DFT results

compound & symmetry & case & theory & remark & result & experiment \\
\hline
CeRhIn₅ & P4/mmm & - & MS2 & - & spin magnetic moment of Ce 0.95 μB & ordered moment = 0.75 μB (for Ce) \\
W₅B₂₁ & P6₃/m & - & PBEsol & in the model cell's axes, which needn't be the real crystal's & elastic modulus C11 628 GPa; elastic modulus C12 116 GPa; elastic modulus C13 153 GPa; elastic modulus C33 552 GPa; elastic modulus C44 269 GPa; elastic modulus C66 256 GPa & - \\
aluminum (Al) & Fm-3m & - & PBE+D3 & - & elastic modulus C33 132 GPa; elastic modulus C44 42.4 GPa; elastic modulus C66 42.4 GPa & C44 = 28.34 GPa (single crystal, 298 K) \\
PbF2 & Fm-3m & - & PBEsol & - & electronic contribution to the dielectric constant 3.40 & electronic permittivity = 2.9 (fluorite, approximate value) \\
scheelite-type SrMoO4 & I41/a & - & vdW-DF-cx & - & ΔEf -2.7 eV/atom & formation enthalpy = -1559 kJ/mol (tetragonal) \\
orthorhombic dimolybdenum carbide & - & - & r2SCAN & - & ΔEf -0.1 eV/atom & formation enthalpy = -52.3 kJ/mol (orthorhombic, 298 K) \\
tin(IV) fluoride (SnF₄) & I4/mmm & - & r2SCAN0 & - & theoretical energy band gap 7.2 eV & - \\
chalcopyrite ZnSiAs2 & I-42d & - & HSE06+D3 & - & cell parameter a 5.554 Å; length of lattice vector c 10.785 Å & a = 5.61, c = 10.88 Å (chalcopyrite, 298 K) \\
CeCoIn₅ & P4/mmm & - & HSE06 & - & volume per atom 24 Å3/atom & volume = 22.80 Å³/atom (diffraction) \\
sodium molybdate (Na₂MoO₄) & Fd-3m & - & MS2 & - & volume per atom 13 Å3/atom & volume = 13.50 Å³/atom (298 K, diffraction) \\
K2S & Fm-3m & - & optB88-vdW & - & theoretical energy band gap 2.3 eV & - \\
chalcopyrite ZnGeAs2 & I-42d & on the r2SCAN structure & evGW0 & - & theoretical energy band gap 1.1 eV & band gap = 1.15 eV \\
violet tungsten oxide (W₁₈O₄₉) & P2/m & - & RPBE & - & spin magnetic moment of W 0.00 μB & - \\
rhombohedral antimony telluride & - & - & vdW-DF-cx & - & P-wave velocity 3.30 km s⁻¹; transverse sound velocity 1.93 km s⁻¹; Debye temperature θD 192 K & longitudinal speed of sound = 2.95 km/s (polycrystal, 300 K, resonant ultrasound), transverse speed of sound = 1.75 km/s (polycrystal, 300 K, resonant ultrasound), Debye temperature = 160 K (trigonal, 80 K) \\
413 MAX phase AlTi₄N₃ & - & - & r2SCAN0 & - & cell parameter a 2.959 Å; length of lattice vector c 23.236 Å & a = 2.99, c = 23.37 Å \\
D022 TiAl3 & I4/mmm & - & LDA & - & ΔEf -0.4 eV/atom & formation enthalpy = -35 kcal/mol (298 K) \\
potassium metaborate (KBO₂) & R-3c & - & MS2 & - & volume per atom 14 Å3/atom & volume = 14.37 Å³/atom (diffraction) \\
tetraberyllium boride (Be₄B) & P4/nmm & - & r2SCAN0 & - & shear modulus of a randomly oriented polycrystal 161 GPa; E_iso 351 GPa; isotropic Poisson ratio ν 0.0887; elastic modulus C11 397 GPa; elastic modulus C12 -14.3 GPa; elastic modulus C13 51.1 GPa & shear modulus = 135 GPa (ceramic, contains BeO and BeB2 impurities, some porosity), Poisson's ratio = 0.094 (ceramic, 1.5% voids) \\
hexagonal WC & P-6m2 & - & revTPSS & - & bulk modulus K 406 GPa & bulk modulus = 384 GPa (WC type) \\
cubic potassium tantalate & - & - & r2SCAN & the highest of several & zone-centre longitudinal optic mode frequency 798 cm^-1 & - \\
rock-salt SmTe & Fm-3m & 4f electrons in the valence & PBEsol & - & P-wave velocity 3.27 km s⁻¹; transverse sound velocity 1.91 km s⁻¹; Debye temperature θD 188 K & Debye temperature = 151 K (NaCl type, 298 K, diffraction, X-ray Debye-Waller factors) \\
hcp ruthenium & - & - & PET-MAD, Reuss's bound at 300 K, on a structure that the potential relaxed and DFT didn't & - & bulk modulus K 255 GPa & bulk modulus = 320.8 GPa (hcp) \\
Hf3Si2 & P4/mbm & - & HSE06+D3 & - & volume per atom 17 Å3/atom & - \\
chalcopyrite silver aluminum selenide & - & - & revTPSS & - & theoretical direct band gap 1.41 eV & band gap = 2.5 eV \\